When ThNpCN (P4/nmm) is calculated with r²SCAN, the cell volume per atom is 17.0 Å³/atom. We ran r²SCAN on BaAu2As4 (Fddd) and found that its density is 7.41 g/cm3, its energy relative to competing phases is 21 meV atom⁻¹ and its cohesive energy (E_coh) is 3.41 eV atom⁻¹. When Zr3Ti4Al2 (P63/mmc) is calculated with r²SCAN, the magnetization M is 0.16 μ_B/atom. We ran r²SCAN on Sr2TaVO6 (Fm-3m) and found that its magnetization M is 0.00 μ_B/atom. We ran r²SCAN on BaPbFe2O5 (Imma) and found that its enthalpy of formation is -1.95 eV atom⁻¹. When Ag3Bi2O6Cl (P-31m) is calculated with r2SCAN+rVV10, the enthalpy of formation is -0.65 eV atom⁻¹. We ran r²SCAN on Y2Co2Al (Immm) and found that its cell volume per atom is 19.1 Å³/atom. We ran HSE06 on Na2Te7 (R-3) and found that its calculated energy band gap is 0.68 eV. When La3Cu3As4 (C2/m) is calculated with r²SCAN, the magnetization M is 0.00 μ_B/atom. When demicheleite-(I) (BiSI) is calculated with HSE06, the calculated direct gap E_g^dir is 2.46 eV. As measured, it has a smallest direct gap of 1.63 eV (room-temperature photoluminescence peak). When Li2AgBi (F-43m) is calculated with the RPA on formation and cohesion (on PBEsol's orbitals), the E_coh (RPA) is 2.44 eV atom⁻¹ and the ΔE_f^RPA is -0.40 eV atom⁻¹. When tetragonal CsPb2Br5 is calculated with r2SCAN+rVV10, the density is 5.88 g/cm3, the energy relative to competing phases is -17 meV atom⁻¹ and the cohesive energy (E_coh) is 3.14 eV atom⁻¹. We ran r2SCAN+rVV10 on Cs2AgMnTe4 (I-4m2) and found that its enthalpy of formation is -0.76 eV atom⁻¹. When Na2CaPbO4 (P2/c) is calculated with r²SCAN, the calculated energy band gap is 1.92 eV. When Li5Mg4Hg (P2/m) is calculated with r²SCAN, the density is 2.79 g/cm3, the cohesive energy (E_coh) is 1.66 eV atom⁻¹ and the total density of states (TDOS) at E_F is 0.34 per eV per atom. We ran r2SCAN with spin-orbit coupling on Cs2InSbCl6 (Fm-3m) and found that its r2SCAN+SOC band gap is 0.10 eV. When Ge2SbTe2 (P1) is calculated with vdW-DF3-opt2, the density is 6.21 g/cm3 and the energy relative to competing phases is 37 meV atom⁻¹. When NaTlS2 (R-3m) is calculated with HSE06, the calculated energy band gap is 1.53 eV. When LiMnP (P4222) is calculated with r²SCAN, the magnetization M is 0.00 μ_B/atom. We ran PBE on KZn4Sb3 (P-6m2) and found that its enthalpy of formation is -0.16 eV atom⁻¹. When Rb2MgCdBr6 (P4/m) is calculated with r²SCAN, the magnetization M is 0.00 μ_B/atom. When UO2Cl2 (Pnma) is calculated with r²SCAN, the density is 5.25 g/cm3, the energy relative to competing phases is -86 meV atom⁻¹ and the cohesive energy (E_coh) is 5.37 eV atom⁻¹. In experiments on UO2Cl2 (Pnma), the density is 5.43 g/cm³. We ran HSE06 on K8I7 (Fm-3m) and found that its calculated direct gap E_g^dir is 1.58 eV. When PbBr3 (Fm-3m) is calculated with HSE06, the calculated direct gap E_g^dir is 0.70 eV and the density is 4.07 g/cm3. We ran HSEsol on Ba5Ta4S15 (P63/mmc) and found that its magnetization M is 0.00 μ_B/atom. We ran r2SCAN+rVV10 on Li2CdI4 (R3m) and found that its enthalpy of formation is -1.04 eV atom⁻¹. We ran r²SCAN on YCo4Ge2 (P42/mnm) and found that its density is 7.88 g/cm3, its energy relative to competing phases is 93 meV atom⁻¹, its cohesive energy (E_coh) is 4.69 eV atom⁻¹ and its total density of states (TDOS) at E_F is 0.60 per eV per atom. When Li3Fe2O5 (Cc) is calculated with r2SCAN+U, the cell volume per atom is 10.1 Å³/atom. We ran r²SCAN on Ba(OH)Cl·2H2O (P4/nmm) and found that its magnetization M is 0.00 μ_B/atom. When ZnBe2N2 (P-3m1) is calculated with PBEsol, the calculated direct gap E_g^dir is 0.73 eV. We ran r²SCAN on KCu2As4 (Fddd) and found that its magnetization M is 0.00 μ_B/atom. We ran r2SCAN+rVV10 on Pb3(CO3)2F2 (C2) and found that its calculated smallest direct bandgap minus fundamental bandgap of an isolated layer is 0.00 eV, its monolayer ionization potential is 5.56 eV, its vacuum level offset ΔE_vac between the two sides of an isolated layer is 0.00 eV, its calculated E_g(monolayer) − E_g(bulk) is 0.29 eV and its total magnetic moment per area of an isolated single layer is 0 μB per nm².